{"compound": "C", "system": "freestanding sheet", "method": "PBEsol", "lattice parameter a [Å]": 2.459, "average distance from each atom to its closest neighbor [Å]": 1.419, "z_max − z_min of the atomic positions [Å]": 0.000, "distance from carbon to the closest atom in its first coordination shell [Å]": 1.419, "longest C–X distance (X = first-shell neighbor) [Å]": 1.419}
{"compound": "ordered Ga0.75Al0.25P", "space_group": "Amm2", "system": "at 3 GPa", "method": "HSE06@PBE", "calculated band gap [eV]": 2.21}
{"compound": "ordered Hf0.25Zr0.75N", "space_group": "C2/m", "method": "LDA (VWN)", "calculated band gap [eV]": 0.00}
{"compound": "TaTiSiGe", "space_group": "Pmm2", "method": "r2SCAN", "remark": "doubtful: it includes the strain energy of another functional's geometry", "ΔEf [eV per atom]": -0.33}
{"compound": "γ-InSe", "space_group": "R3m", "system": "at 4.5 GPa", "observed": "InSe (rhombohedral, R3m) at ambient pressure: a = 4.015 Å, density = 5.53 g/cm³", "method": "PBE+D3(BJ)", "lattice parameter a [Å]": 3.910, "unit cell dimension c [Å]": 23.72, "theoretical density [g/cm^3]": 6.147, "average distance from each atom to its closest neighbor [Å]": 2.614, "distance from indium to the closest atom in its first coordination shell [Å]": 2.612, "longest In–X distance (X = first-shell neighbor) [Å]": 2.723}
{"compound": "t-Se", "observed": "hole mass = 1.4 m_e (trigonal, density-of-states)", "method": "LAK", "direction-averaged hole mass mh (harmonic mean) [mₑ]": 0.418}
{"compound": "NiCo2Ge", "space_group": "Fm-3m", "method": "PBEsol", "largest single-site spin moment (m_max) [μ_B]": 0.940}
{"compound": "Si3C5", "space_group": "P-43m", "system": "-0.75% biaxial strain in the (001) plane", "method": "Tersoff (force field)", "remark": "without LO-TO splitting", "highest Γ-point phonon frequency [1/cm]": 2488}
{"compound": "O6PbRu2Sr", "space_group": "Pmma", "system": "Pmma order with 67% unlike pairs", "method": "r2SCAN+rVV10", "remark": "doubtful: it includes the strain energy of another functional's geometry", "ΔE relative to the Imm2 configuration [meV per atom]": 1.853}
{"compound": "C2NbY", "space_group": "R-3m", "method": "r2SCAN", "remark": "doubtful: it includes the strain energy of another functional's geometry", "ΔEf [eV per atom]": -0.62}
{"compound": "Cu2CrSiO5", "space_group": "P4/nmm", "method": "PBE+U", "lattice parameter a [Å]": 6.766, "unit cell dimension c [Å]": 4.223}
{"compound": "ordered CuIn0.5Al0.5O2", "space_group": "C2/m", "system": "+1% biaxial strain in the (001) plane, other dimensions held", "method": "AM05", "remark": "doubtful", "direction-averaged hole mass mh (harmonic mean) [mₑ]": 3.024}
{"compound": "O5Ta2", "space_group": "Cmmm", "method": "PBE", "remark": "doubtful", "electron band mass [mₑ]": 0.41}
{"compound": "W4S3Se5", "space_group": "P3m1", "system": "P3m1 order with 15% unlike pairs", "method": "RPBE", "calculated minimum direct band gap [eV]": 1.273}
{"compound": "Ag3Al4La2Pd3", "space_group": "Amm2", "method": "MACE-MPA-0 (machine-learned potential)", "atomic volume [Å3/atom]": 19.7}
{"compound": "tetragonal HfO2", "system": "+4.5% shear strain between [100] and [001]", "method": "AM05", "energy relative to the unstrained structure [meV per atom]": 1.530, "shear stress τ [GPa]": 0.918}
{"compound": "Sb4ScY", "space_group": "Amm2", "system": "-3.6% biaxial strain in the (100) plane", "method": "PBE", "calculated band gap [eV]": 0.00}
{"compound": "Hf3MoN6Ti2", "space_group": "Pm", "method": "PET-OMat-S (machine-learned potential)", "ΔEf [eV per atom]": -1.54}
{"compound": "La2O3", "space_group": "P6/mmm", "system": "+2% biaxial strain in the (0001) plane", "observed": "La2O3 (C-form, Ia-3): optical gap = 5.6 eV (film, onset of strong absorption, UV absorption edge)", "method": "GW (G0W0@PBEsol)", "calculated minimum direct band gap [eV]": 3.293}
{"compound": "rock-salt ScN", "space_group": "Fm-3m", "observed": "ScN (Fm-3m): highest zone-centre phonon = 340.7 cm⁻¹ (film, spectroscopic ellipsometry)", "method": "MACE-MPA-0 (machine-learned potential)", "remark": "without LO-TO splitting", "highest Γ-point phonon frequency [1/cm]": 288}
{"compound": "Pb2SSe", "system": "sheet", "method": "HSE06", "calculated band gap [eV]": 1.89}
{"compound": "RbMnTe2", "space_group": "I-4m2", "method": "LDA", "net magnetization [μB per atom]": 1.00}
{"compound": "TiW", "space_group": "Cmmm", "system": "+3.6% uniaxial strain along [001]", "method": "PET-MAD-S 1.6 (machine-learned potential)", "remark": "without LO-TO splitting", "highest Γ-point phonon frequency [1/cm]": 213}
{"compound": "alpha-Ga2O3", "space_group": "R-3c", "observed": "Ga2O3 (C2/m): volume = 10.44 Å³/atom (273 K, diffraction)", "method": "SevenNet-l3i5 (machine-learned potential)", "atomic volume [Å3/atom]": 10.1}